DFT results

Q: What does DFT-LDA give for VS (#225) (remark: not the ground state)?
A: The density of states within about 0.2 eV of the Fermi level is 1.239 states/eV per atom, the mean Fermi velocity is 3.542 10⁵ m/s, the spin polarisation near the Fermi level is 35.63 % and the largest spin moment on one atom is 1.408 μB.

Task: estimate the DFT (PBEsol) result for InAlO₃ (#161) (with the lattice vectors of BiAlO₃).
Answer: mean electron effective mass 0.24 m_e

Task: estimate the SCAN result for In₅YN₆ (#157).
Answer: mean electron effective mass 0.11 m_e

Task: estimate the PET-OMat-S (machine-learned potential) result for GaAlNP (#156) (+2% strain applied along the [0001] axis) (remark: without LO-TO splitting).
Answer: highest zone-center phonon frequency 508 cm-1

Q: What does PET-OMat-S (machine-learned potential) give for Sc₅InN₆ (#12) (under biaxial strain of -1% in the (100) plane)?
A: The energy relative to the unstrained cell is 3.178 meV/atom and the mean in-plane stress, positive in tension is -4.350 GPa.

Q: What does DFT (PBEsol) give for Co₃PdSi₄ (#146)?
A: The lattice constant a is 6.325 Å, the lattice constant c is 7.875 Å, the density is 7.223 g/cm³ and the mean distance to the nearest neighbour is 2.331 Å.

Task: estimate the MACE-MPA-0 (machine-learned potential) result for NbZrSi₂O₈ (#82).
Answer: volume 10.0 Å³/atom

Q: What does DFT (PBEsol) give for LaCo₂Si (#166)?
A: The volume is 16.9 Å³/atom.

Q: What does HSE06 hybrid DFT give for Sc₅BN₆ (#156)?
A: The theoretical smallest direct gap is 2.796 eV.

Task: estimate the PET-OMat-S (machine-learned potential) result for CoPtPd2Si4 (Pm).
Answer: formation energy -0.56 eV/atom

Q: What does DFT (PBEsol) give for Y₂Sc₃N₅ (#12) (ε = +3% along [100], all other strain components zero)?
A: The mean distance to the nearest neighbour is 2.255 Å, the shortest distance from Y to its first shell of neighbours is 2.344 Å and the longest distance from Y to its first shell of neighbours is 2.434 Å.

In the lab, Pd5ZnSe (P4/mmm) shows a = 3.936, c = 6.913 Å (single crystal, 100 K, single-crystal synchrotron X-ray diffraction).
Q: What does DFT (PBEsol) give for Pd₅ZnSe (#123)?
A: The density is 10.54 g/cm³, the mean distance to the nearest neighbour is 2.572 Å, the lattice constant a is 3.928 Å, the lattice constant c is 6.912 Å and the mean distance from the Zn site to its 12 nearest neighbours is 2.744 Å.

Measurements on SiO2 (P3221) at ambient pressure find a volume of 12.56 Å³/atom (diffraction).
Task: estimate the non-SCC DFTB (tight binding) result for β-cristobalite SiO₂ (#122) (5 GPa).
Answer: volume 11.5 Å³/atom

Experimentally, GeO2 (P42/mnm) has a volume of 9.20 Å³/atom (diffraction).
Task: estimate the rigid-ion Morse (force field) result for rutile GeO₂ (rutile-type starting structure).
Answer: volume 9.4 Å³/atom

In experiments on unstrained BeSeO4 (phase not stated), the refractive index is 1.542 (at 589 nm, only one index listed).
Q: What does DFT (PBEsol) give for BeSeO4 (I-4) (on the lattice of BeSO4)?
A: The lowest optical phonon at the zone centre (negative if imaginary) is 191.2 cm⁻¹, the mean electronic relative permittivity is 2.997, the long-wavelength refractive index (mean over directions) is 1.731 and the birefringence (extraordinary less ordinary index) is 0.027.

Task: estimate the DFT (PBEsol) result for Fe3Co2Ni7 (Amm2) (+2% uniaxial strain along [001], other dimensions held).
Answer: mean distance to the nearest neighbour 2.457 Å, shortest distance from Fe to its first shell of neighbours 2.451 Å and longest distance from Fe to its first shell of neighbours 2.534 Å

Task: estimate the CHGNet 0.3.0+D3(BJ) (machine-learned potential) result for ordered Cd₀.₅Zn₀.₅S₀.₅Se₀.₅ (#156) (with the lattice vectors of HgZnSSe).
Answer: shear modulus (Hill average) 8.45 GPa, Young's modulus (Hill average) 24.03 GPa, elastic constant C11 64.88 GPa, elastic constant C12 46.40 GPa, elastic constant C13 42.14 GPa and elastic constant C33 71.73 GPa

Task: estimate the PET-OMAD-S (machine-learned potential) result for cristobalite-like GeSe₂ (#122) (remark: doubtful: it includes the strain energy of another functional's geometry).
Answer: energy relative to the Fdd2 structure 1.970 meV/atom

Task: estimate the DFT (PBEsol) result for HfGeSi₄N₈ (#6) (under biaxial strain of +2.4% in the (001) plane).
Answer: hole mass (harmonic mean over directions) 1.217 m_e, energy relative to the unstrained cell 13.99 meV/atom and mean in-plane stress, positive in tension 7.798 GPa

Q: What does r2SCAN meta-GGA give for ScBP2 (P-3m1) (at 2.5 GPa)?
A: The volume is 14.8 Å³/atom.

Q: What does Stillinger-Weber (force field) give for CdHgTe2 (P3m1) (at 4 GPa) (remark: without LO-TO splitting)?
A: The highest zone-center phonon frequency is 213 cm-1.

Q: What does PET-OMat-S (machine-learned potential) give for Hf2GeSiO8 (Pm)?
A: The bulk modulus is 220 GPa.

Q: What does DFT (PBEsol) give for MgCrPBr (#25) (strained +1.5% in shear between [010] and [001])?
A: The mean distance to the nearest neighbour is 2.436 Å, the shortest distance from Mg to its first shell of neighbours is 2.455 Å and the longest distance from Mg to its first shell of neighbours is 2.689 Å.

Q: What does PET-MAD-S 1.6 (machine-learned potential) give for ordered PtPdGe₀.₅Si₁.₅ (#6) (under biaxial strain of -1.6% in the (001) plane)?
A: The energy relative to the unstrained cell is 6.076 meV/atom and the mean in-plane stress, positive in tension is -4.028 GPa.

Task: estimate the PBE+D3(BJ) result for NbMoS₄ (#164) (under biaxial strain of +1.6% in the (0001) plane).
Answer: volume 18.4 Å³/atom

Task: estimate the DFT (PBE) result for PdNi (#166) (-1% strain applied along the [112̄0] axis).
Answer: net magnetic moment 0.50 μB/atom

Q: What does GFN1-xTB (tight binding) give for ordered In₀.₂Ga₀.₄Al₀.₄P (#8)?
A: The shear modulus (Hill average) is 36.32 GPa, the Young's modulus (Hill average) is 93.07 GPa, the Poisson's ratio (Hill average) is 0.281, the Vickers hardness (empirical estimate) is 5.484 GPa, the longitudinal speed of sound in a polycrystal is 5.917 km/s and the transverse speed of sound in a polycrystal is 3.264 km/s.

Task: estimate the DFT (PBEsol) result for an atomically thin sheet of ordered In₀.₇₅Ga₀.₂₅Te₀.₅Se₀.₅ (-1% in-plane uniaxial strain perpendicular to the shortest lattice vector).
Answer: lattice constant a 4.082 Å, lattice constant b 6.961 Å, mean distance to the nearest neighbour 2.628 Å, height between the outermost atoms 5.672 Å, shortest distance from Te to its first shell of neighbours 2.660 Å and longest distance from Te to its first shell of neighbours 2.815 Å

Task: estimate the r2SCAN meta-GGA result for TiWRu2 (P4/mmm) (-4.5% biaxial strain in the (001) plane, other dimensions held).
Answer: mean distance to the nearest neighbour 2.562 Å, shortest distance from Ru to its first shell of neighbours 2.524 Å and longest distance from Ru to its first shell of neighbours 3.050 Å

Q: What does HSE06 hybrid DFT give for Sc₂Ge₂Te₅ (#164) ((112̄0) biaxial strain, ε_∥ = +1%, ε_⊥ = 0)?
A: The theoretical band gap is 1.15 eV.

Task: estimate the DFT (PBE) result for ordered Mg₀.₇₅Hg₀.₂₅S₀.₂₅Te₀.₇₅ (#25) (-1% strain applied along the [100] axis).
Answer: mean electron effective mass 0.16 m_e

Task: estimate the DFT (PBE) result for Sr₂FeSeO₆ (#225).
Answer: net magnetic moment 0.41 μB/atom